## tetragonal Yb3Cu2O4Br2 [I4/mmm, #139]
r²SCAN+rVV10 results
bandgap calculated with spin–orbit coupling (SOC): 0.00 eV

## InGa7Sb8 [F-43m]
HSE results
bandgap calculated with spin–orbit coupling (SOC): 0.37 eV

## tetragonal Sc2HfGa2 [P4/mbm, #127]
r²SCAN results
bandgap calculated with spin–orbit coupling (SOC): 0.00 eV

## orthorhombic LaAg2Sb2 [Cmcm, #63]
r²SCAN+rVV10 results
bandgap calculated with spin–orbit coupling (SOC): 0.00 eV

## monoclinic Ba6SbSe2I3 [C2/m, #12]
HSE results
bandgap calculated with spin–orbit coupling (SOC): 0.00 eV

## Pd8Au2Se [Imm2]
HSE results
bandgap calculated with spin–orbit coupling (SOC): 0.00 eV

## tetragonal CrPt9Al2 [P4/mmm, #123]
r²SCAN results
bandgap calculated with spin–orbit coupling (SOC): 0.00 eV

## monoclinic Y3Pd4Sn [Pm, #6]
r²SCAN results
bandgap calculated with spin–orbit coupling (SOC): 0.00 eV

## rhombohedral Hf3Pd2Zn7 [R-3m, #166]
r²SCAN results
bandgap calculated with spin–orbit coupling (SOC): 0.00 eV

## orthorhombic Fr2PtSb [Amm2, #38]
r²SCAN+rVV10 results
bandgap calculated with spin–orbit coupling (SOC): 0.00 eV

## tetragonal Zr4Pt [I4/m, #87]
r²SCAN results
bandgap calculated with spin–orbit coupling (SOC): 0.00 eV

## rhombohedral MgAg3Au2 [R32, #155]
r²SCAN results
bandgap calculated with spin–orbit coupling (SOC): 0.00 eV

## orthorhombic Sr2Ga2Sn3 [Cmcm, #63]
r²SCAN results
bandgap calculated with spin–orbit coupling (SOC): 0.00 eV

## tetragonal NpCo2Ge2 [I4/mmm, #139]
r²SCAN results
bandgap calculated with spin–orbit coupling (SOC): 0.00 eV

## Au2AgIn [I4/mmm]
r²SCAN results
bandgap calculated with spin–orbit coupling (SOC): 0.00 eV

## rhombohedral Ag6IrBr12 [R-3, #148]
r²SCAN+rVV10 results
bandgap calculated with spin–orbit coupling (SOC): 0.00 eV

## tetragonal HfPd9Sb2 [P4/mmm, #123]
r²SCAN results
bandgap calculated with spin–orbit coupling (SOC): 0.00 eV

## monoclinic Ca2HfZrSb4 [P2/m, #10]
r²SCAN+rVV10 results
bandgap calculated with spin–orbit coupling (SOC): 0.00 eV

## tetragonal SmIr4B4 [P42/n, #86]
r²SCAN results
remark: 4f levels left out
bandgap calculated with spin–orbit coupling (SOC): 0.00 eV

## orthorhombic Ti2RhIr5 [Amm2, #38]
r²SCAN results
bandgap calculated with spin–orbit coupling (SOC): 0.00 eV

## monoclinic Sn4Se3S [P2/c, #13]
HSE results
bandgap calculated with spin–orbit coupling (SOC): 0.10 eV
experiment: Sn4Se3S (alloy, Pnma): band gap = 0.94 eV (300 K)

## monoclinic NbNi2Te3 [P21/m, #11]
HSE results
bandgap calculated with spin–orbit coupling (SOC): 0.00 eV

## tetragonal Sc5Ir4Au [P4/mmm, #123]
r²SCAN results
bandgap calculated with spin–orbit coupling (SOC): 0.00 eV

## orthorhombic Rb7Au5H2 [Immm, #71]
r²SCAN results
bandgap calculated with spin–orbit coupling (SOC): 0.00 eV

## hexagonal TiFe6Sn6 [P6/mmm, #191]
r²SCAN results
bandgap calculated with spin–orbit coupling (SOC): 0.00 eV

## cubic ScMg2Au [F-43m, #216]
r²SCAN results
bandgap calculated with spin–orbit coupling (SOC): 0.00 eV

## tetragonal AgAuO2 [I4122, #98]
r²SCAN results
bandgap calculated with spin–orbit coupling (SOC): 0.00 eV

## orthorhombic Ba2InSnS5 [Cmc21, #36]
r²SCAN+rVV10 results
bandgap calculated with spin–orbit coupling (SOC): 0.00 eV

## cubic Y4BiSb3 [Pm-3m, #221]
HSE results
bandgap calculated with spin–orbit coupling (SOC): 0.00 eV

## Pd4BBi [C2/c]
HSE results
bandgap calculated with spin–orbit coupling (SOC): 0.00 eV

## monoclinic Hf2Zr3Rh2 [C2/m, #12]
r²SCAN results
bandgap calculated with spin–orbit coupling (SOC): 0.00 eV

## monoclinic Sc4PdPt5 [C2/m, #12]
r²SCAN results
bandgap calculated with spin–orbit coupling (SOC): 0.00 eV